Computed values

Compound  Symmetry  Case  observed  Theory  Remark  Result
BaAs3  C2/m  -  -  HSE06  -  shear modulus (Hill average) 21.15 GPa; Young's modulus (Hill average) 53.54 GPa; Poisson's ratio (Hill average) 0.266; longitudinal speed of sound in a polycrystal 3.524 km/s; transverse speed of sound in a polycrystal 1.990 km/s; elastic Debye temperature 216.6 K
Ag2ZnSiO4  Pc  Hg substituting for Zn, 1 in 4  -  r²SCAN+rVV10  -  substitution energy 3.10 eV
In3Ga5Se6S2  Pm  point defect In_Ga (q = 0) (site 2 of 5), 32-atom cell  -  r2SCAN  -  calculated widest gap near the Fermi level 1.185 eV; calculated gap between filled and empty levels 1.185 eV
Pd8Zn2Sb  C2/m  -  -  PBEsol  -  bulk modulus 176 GPa
TaNi3  R-3m  (0001) surface plane, 12.8 Å film  -  EAM (force field)  -  surface energy 2.07 J/m2
CaPb2Br6  C2/m  two-dimensional crystal, 2 layers  -  HSE06  -  calculated smallest direct gap 4.194 eV
BaYIn2  P4/mmm  -  -  PET-OMat-S (machine-learned potential)  -  formation energy -0.44 eV/atom
MgZnSe2  Cm  Cd substituting for Zn (site 1 of 4), 1 in 8  -  HSE06  -  substitution energy 0.26 eV
brownmillerite Ca2Al2O5  -  point defect Na_Ca, 1 in 8  -  HSE06  doubtful  net spin moment of the cell 0.500 μB; largest spin moment on one atom 0.070 μB
Cu4Zn8Sn  C2/m  -  -  PBEsol  -  density of states within about 0.4 eV of the Fermi level 0.294 states/eV per atom
CaLaPd4Ge2  P-6m2  -  -  r2SCAN  -  density of states within about 0.4 eV of the Fermi level 0.533 states/eV per atom
MnCu2Zn6  C2/m  (0 0 1) surface plane, 11.3 Å film  -  r²SCAN+rVV10  not the ground state  work function 4.45 eV
AuZn2Ga  P4/mmm  (1 1 0) surface plane, 7.4 Å film  -  vdW-DF2  -  surface energy 0.22 J/m2
Cu2WO4  P-1  point defect Ca_Cu (site 1 of 5), 1 in 8  undoped Cu2WO4 (P1): band gap 1.97 eV (powder, diffuse reflectance)  r2SCAN  -  calculated widest gap near the Fermi level 0.938 eV; calculated gap between filled and empty levels 0.295 eV
MgAl2Se4  R-3m  sheet, 1 layer  -  HLE17  -  ionization energy 6.38 eV
MoNi5  F-43m  point defect W_Mo, 1 in 4  -  OFR2  -  density of states within about 0.4 eV of the Fermi level 0.963 states/eV per atom